1. CdSiN2 in I-42d: r²SCAN unit cell dimension a 4.801 angstrom, c 8.165 angstrom, theoretical density 5.947 g/cm^3, nearest-neighbor distance averaged over all atoms 1.880 angstrom
2. CsSrBi in P4/nmm: HSE06 unit cell dimension a 5.796 angstrom, c 9.045 angstrom, theoretical density 4.694 g/cm^3, nearest-neighbor distance averaged over all atoms 3.578 angstrom, average distance between Sr and its 4 nearest neighbours 3.400 angstrom
3. EuNiZnAl2 in Fmm2: PBEsol unit cell dimension a 5.787 angstrom, b-axis length 5.806 angstrom, c 10.61 angstrom, theoretical density 6.147 g/cm^3, nearest-neighbor distance averaged over all atoms 2.535 angstrom, average distance between Ni and its 5 nearest neighbours 2.398 angstrom
4. MgZr₃N in Pm3̄m: r²SCAN unit cell dimension a 4.519 angstrom, theoretical density 5.615 g/cm^3, nearest-neighbor distance averaged over all atoms 2.446 angstrom
5. Ba2CrNbO6 in Fm-3m: r²SCAN (remark: not the ground state) unit cell dimension a 8.054 angstrom, theoretical density 6.555 g/cm^3, nearest-neighbor distance averaged over all atoms 2.174 angstrom, average distance between O and its 2 nearest neighbours 2.013 angstrom [lab value: a = 8.055 Å (powder, Rietveld refinement)]
6. ordered InP₀.₆As₀.₄ in I4̄m2: r²SCAN unit cell dimension a 4.235 angstrom, c 29.90 angstrom, theoretical density 5.060 g/cm^3, nearest-neighbor distance averaged over all atoms 2.581 angstrom
7. Y₂GaSi₂ in Immm: r²SCAN unit cell dimension a 4.045 angstrom, b-axis length 5.863 angstrom, c 8.624 angstrom, theoretical density 4.931 g/cm^3, nearest-neighbor distance averaged over all atoms 2.688 angstrom
8. InGaS₂Se in Cm, +0.75% (001) biaxial strain: HSE06 unit cell dimension a 13.28 angstrom, b-axis length 3.863 angstrom, c 5.571 angstrom, theoretical density 4.208 g/cm^3, nearest-neighbor distance averaged over all atoms 2.369 angstrom, minimum first-shell distance around S 2.325 angstrom
9. tellurobismuthite (bismuth telluride), under uniaxial strain of -3.6% in the [11̄00] direction: r2SCAN+D3(BJ) unit cell dimension a 4.288 angstrom, c 31.82 angstrom, theoretical density 7.699 g/cm^3, nearest-neighbor distance averaged over all atoms 3.073 angstrom, minimum first-shell distance around Bi 3.032 angstrom, maximum first-shell Bi–neighbour separation r_max 3.249 angstrom [lab value: unstrained Bi2Te3 (tellurobismuthite, R-3m): density = 7.74 g/cm³; unstrained Bi2Te3 (tetradymite, R-3m): a = 4.383, c = 30.487 Å (298 K)]
10. Zr₃SSeTe₄ in P3m1, -1% (0001) biaxial strain: r2SCAN+rVV10 unit cell dimension a 3.859 angstrom, c 19.77 angstrom, theoretical density 5.827 g/cm^3, nearest-neighbor distance averaged over all atoms 2.776 angstrom, minimum first-shell distance around S 2.568 angstrom, maximum first-shell S–neighbour separation r_max 2.568 angstrom
11. tin monosulfide in Pnma, under uniaxial strain of +2.4% in the [001] direction: PBEsol unit cell dimension a 11.05 angstrom, b-axis length 3.953 angstrom, c 4.323 angstrom, theoretical density 5.300 g/cm^3, nearest-neighbor distance averaged over all atoms 2.635 angstrom, minimum first-shell distance around S 2.635 angstrom [lab value: SnS (Pnma): a = 11.19, b = 3.98, c = 4.33 Å (295 K, synchrotron powder XRD, on the paper's own axes); unstrained SnS (orthorhombic, Pnma): density = 5.22 g/cm³ (298 K)]
12. Ti₂Co₂NiAl in P2/m: r²SCAN unit cell dimension a 4.123 angstrom, b-axis length 2.870 angstrom, c 6.700 angstrom, theoretical density 6.585 g/cm^3, nearest-neighbor distance averaged over all atoms 2.511 angstrom, average distance between Ti and its 8 nearest neighbours 2.519 angstrom
13. BaSr5SSe3Te2 in Cm, -2.4% uniaxial strain along [100]: HSE06 unit cell dimension a 19.41 angstrom, b-axis length 4.556 angstrom, c 9.120 angstrom, theoretical density 4.634 g/cm^3, nearest-neighbor distance averaged over all atoms 3.123 angstrom, minimum first-shell distance around Ba 3.183 angstrom
14. hexagonal lanthanum oxide in P3̄m1, under uniaxial strain of +0.75% in the [11̄00] direction: r²SCAN unit cell dimension a 3.953 angstrom, c 6.116 angstrom, theoretical density 6.577 g/cm^3, nearest-neighbor distance averaged over all atoms 2.437 angstrom, minimum first-shell distance around O 2.368 angstrom, maximum first-shell O–neighbour separation r_max 2.759 angstrom [lab value: unstrained La2O3 (P-3m1): a = 3.935, c = 6.128 Å, density = 6560 kg/m³]
15. Ta₆VCr₂Co₃ in Immm: r²SCAN (remark: doubtful) unit cell dimension a 4.356 angstrom, b-axis length 6.157 angstrom, c 13.08 angstrom, theoretical density 13.41 g/cm^3, nearest-neighbor distance averaged over all atoms 2.656 angstrom
16. Hg₃ZnS₂Te₂ in Pmm2, +2.4% (001) biaxial strain: r²SCAN unit cell dimension a 4.410 angstrom, b-axis length 4.473 angstrom, c 11.79 angstrom, theoretical density 7.042 g/cm^3, nearest-neighbor distance averaged over all atoms 2.626 angstrom, minimum first-shell distance around S 2.456 angstrom
17. SrLaAg₂Ga₂ in P3̄m1, under uniaxial strain of +1.2% in the [112̄0] direction: r²SCAN (remark: doubtful: the k-mesh, or the interpolation on it, may be too coarse) unit cell dimension a 4.672 angstrom, c 7.979 angstrom, maximum first-shell Sr–neighbour separation r_max 3.989 angstrom, strain averaged over the two transverse directions -0.729 %
18. MgZnSeTe in R3m: r²SCAN unit cell dimension a 4.275 angstrom, c 20.90 angstrom, theoretical density 4.461 g/cm^3, nearest-neighbor distance averaged over all atoms 2.539 angstrom, minimum first-shell distance around Mg 2.584 angstrom, maximum first-shell Mg–neighbour separation r_max 2.812 angstrom
19. In₂Ga₂S₅Se in C2, under uniaxial strain of -4.5% in the [100] direction: HSE06 unit cell dimension a 10.66 angstrom, b-axis length 6.594 angstrom, c 6.854 angstrom, theoretical density 4.954 g/cm^3, nearest-neighbor distance averaged over all atoms 2.454 angstrom, minimum first-shell distance around In 2.500 angstrom
20. BeZnTe₂ in Pmc2₁: r²SCAN unit cell dimension a 4.139 angstrom, b-axis length 7.201 angstrom, c 6.843 angstrom, theoretical density 5.367 g/cm^3, nearest-neighbor distance averaged over all atoms 2.501 angstrom
21. Ge₄SF₆ in R3, at 3 GPa: r2SCAN+D3(BJ) unit cell dimension a 8.175 angstrom, c 8.916 angstrom, theoretical density 4.215 g/cm^3, nearest-neighbor distance averaged over all atoms 1.930 angstrom, minimum first-shell distance around Ge 1.834 angstrom, maximum first-shell Ge–neighbour separation r_max 2.031 angstrom
22. YScIn2N4 in I4/mmm, at 4 GPa: HSE06 unit cell dimension a 4.650 angstrom, c 9.255 angstrom, theoretical density 6.962 g/cm^3, nearest-neighbor distance averaged over all atoms 2.282 angstrom, minimum first-shell distance around In 2.314 angstrom, maximum first-shell In–neighbour separation r_max 2.327 angstrom
23. 2H-aluminum phosphide, at 3 GPa: r²SCAN unit cell dimension a 3.822 angstrom, c 6.282 angstrom, theoretical density 2.422 g/cm^3, nearest-neighbor distance averaged over all atoms 2.343 angstrom, minimum first-shell distance around P 2.343 angstrom, maximum first-shell P–neighbour separation r_max 2.352 angstrom [lab value: AlP (cubic, F-43m) at ambient pressure: density = 2.4 g/cm³ (300 K)]
24. Ag₂InGaO₄ in P3̄m1: r²SCAN unit cell dimension a 3.128 angstrom, c 12.58 angstrom, theoretical density 7.230 g/cm^3, nearest-neighbor distance averaged over all atoms 2.078 angstrom
25. TiSn3S6Te2 in P3m1: r2SCAN+D3(BJ) unit cell dimension a 3.692 angstrom, c 24.64 angstrom, theoretical density 4.862 g/cm^3, nearest-neighbor distance averaged over all atoms 2.598 angstrom
26. Rb₂H₂SSe in Pm: r²SCAN unit cell dimension a 4.646 angstrom, b-axis length 5.263 angstrom, c 7.028 angstrom, theoretical density 2.801 g/cm^3, nearest-neighbor distance averaged over all atoms 1.978 angstrom, ∠(a, c) of the conventional cell 101.7 degrees
27. MgHgBeS₃ in Imm2: HSE06 unit cell dimension a 3.796 angstrom, b-axis length 3.818 angstrom, c 17.01 angstrom, theoretical density 4.448 g/cm^3, nearest-neighbor distance averaged over all atoms 2.319 angstrom, minimum first-shell distance around Hg 2.529 angstrom
28. SrAuIn₂Ge in I4mm: r²SCAN unit cell dimension a 4.553 angstrom, c 11.88 angstrom, theoretical density 7.916 g/cm^3, nearest-neighbor distance averaged over all atoms 2.813 angstrom
29. CsRbGe₂F₆ in Pm: PBEsol unit cell dimension a 5.017 angstrom, b-axis length 5.907 angstrom, c 7.461 angstrom, theoretical density 3.768 g/cm^3, nearest-neighbor distance averaged over all atoms 2.076 angstrom, ∠(a, c) of the conventional cell 107.9 degrees
30. SrMg₂PtPb in Fmm2: r²SCAN unit cell dimension a 6.368 angstrom, b-axis length 6.365 angstrom, c 12.45 angstrom, theoretical density 7.087 g/cm^3, nearest-neighbor distance averaged over all atoms 2.861 angstrom, average distance between Pb and its 5 nearest neighbours 2.957 angstrom
31. K2GeSeTe in P21/m: PBEsol unit cell dimension a 8.879 angstrom, b-axis length 4.249 angstrom, c 9.493 angstrom, theoretical density 3.382 g/cm^3, nearest-neighbor distance averaged over all atoms 2.824 angstrom, ∠(a, c) of the conventional cell 101.5 degrees
32. TiTaRu₂ in Cmcm: r²SCAN unit cell dimension a 6.219 angstrom, b-axis length 8.815 angstrom, c 4.398 angstrom, theoretical density 11.87 g/cm^3, nearest-neighbor distance averaged over all atoms 2.682 angstrom